First-principles data

[PBEsol+D3] KGeP (P6_3mc, No. 186): calculated direct band gap = 1.036 eV
[HSE12s+SOC] Li2ZnIn2Se4S (Cm, No. 8): calculated direct band gap = 2.408 eV, hole effective mass mh* harmonically averaged over directions = 0.476 m0
[M06-HF] MgPb2SnSe4 (C2/m, No. 12): calculated direct band gap = 4.862 eV
[HSE06@PBE] GaAl2N3 (I-4m2, No. 119), biaxially strained by -1% in the (001) plane: calculated direct band gap = 4.630 eV; vs measured: GaAl2N3 (alloy, P63mc): band gap = 4.87 eV (film, optical transmittance and reflectance)
[RS-DDH] C3ClN (P2_1/m, No. 11): calculated direct band gap = 6.753 eV
[HSE06] half-Heusler TiPtGe (F-43m, No. 216), at 5 gigapascals: calculated direct band gap = 2.663 eV
[HSE06] lithium thiophosphate (I-42m, No. 121): calculated direct band gap = 4.031 eV
[HSE06] h-BN-type magnesium oxide, at 4 gigapascals: calculated direct band gap = 5.226 eV; vs measured: MgO (Fm-3m) at ambient pressure: band gap = 7.8 eV
[ωB97X] lithium zinc phosphide (F-43m, No. 216), at 12 gigapascals: calculated direct band gap = 8.060 eV
[LDA] BeCN2 (I-4m2, No. 119), -1% strain applied along the [001] axis: calculated direct band gap = 3.981 eV
[GW (G₀W₀@r2SCAN)] CaBeGe (F-43m, No. 216): calculated direct band gap = 2.109 eV
[HSE06] brookite titanium dioxide, +6.75% shear, axes [100] and [001]: calculated direct band gap = 3.949 eV, total energy per atom referenced to zero strain = 16.87 meV per atom, τ = 7.505 GPa; vs measured: unstrained TiO2 (brookite, Pbca): band gap = 3.3 eV
[r2SCANh] SrZnOTe (P6_3mc, No. 186), biaxially strained by +0.75% in the (10-10) plane: calculated direct band gap = 2.928 eV
[r2SCAN+rVV10] KHSe (I4mm): calculated direct band gap = 2.749 eV
[M05] Ca2Bi2O7 (C2/m), on the lattice of Ca2V2O7: calculated direct band gap = 3.343 eV
[DD-PBE0] HfRhBi (F-43m), on the lattice of HfRhSb: calculated direct band gap = 0.915 eV
[DSH] Be2Sn2PAs3 (C2, No. 5), biaxially strained by -1.5% in the (001) plane: calculated direct band gap = 1.441 eV
[HSE06+D3(BJ)] Sn4TiS4Se6 (P3m1, No. 156): calculated direct band gap = 1.104 eV
[vdW-DF-cx] Cd2Ge2AsP3 (C2), -2% uniaxial strain along [100]: calculated direct band gap = 0.368 eV
[LC-ωPBE] sodium auride (Fm-3m, No. 225): calculated direct band gap = 5.345 eV
[r2SCAN] rhombohedral bismuth ferrite, biaxially strained by +1% in the (10-10) plane: calculated direct band gap = 1.965 eV
[r2SCAN] RbInPH (P63mc): calculated direct band gap = 1.693 eV
[r2SCAN] BaZrAs2O8 (P-3): calculated direct band gap = 4.854 eV
[r2SCAN0] ordered In0.25Ga0.75N (Amm2, No. 38): calculated direct band gap = 2.929 eV; vs measured: In0.25Ga0.75N (alloy, P63mc): band gap = 2.55 eV (film, 105 nm, 295 K, optical transmission)
[r2SCAN+D3(BJ)] Li2LuYSe4 (P2/m), on the lattice of Li2LaYSe4: calculated direct band gap = 2.178 eV
[B1WC] Hg2CdTe3 (Imm2, No. 44): calculated direct band gap = 0.296 eV
[PBEsol] ordered Al0.2Ga0.8N (I4/m, No. 87): calculated direct band gap = 1.406 eV; vs measured: Al0.2Ga0.8N (alloy, P63mc): band gap = 3.81 eV (film, photoluminescence peak)
[AM05] ScNbO4 (Cmc21), +2.4% biaxial strain in the (001) plane: calculated direct band gap = 2.546 eV; vs measured: unstrained ScNbO4 (monoclinic wolframite-type, P2/c): band gap = 4.8 eV (powder, UV-vis diffuse reflectance)
[HSE06] LiTlGeF6 (P312): calculated direct band gap = 6.578 eV
[HSE06] Ca4GeS5 (I4, No. 79): calculated direct band gap = 3.324 eV, hole effective mass mh* harmonically averaged over directions = 0.722 m0
[GLLB-SC] CoIr3Sb4Te4 (R3, No. 146), (0001)-plane biaxial strain: +2.4%, cell clamped out of plane: calculated direct band gap = 1.010 eV
[HSE06] barium oxide (F-43m, No. 216): calculated direct band gap = 4.767 eV; vs measured: BaO (NaCl type, Fm-3m): smallest direct gap = 3.98 eV (single crystal, 2 K, direct gap at X point)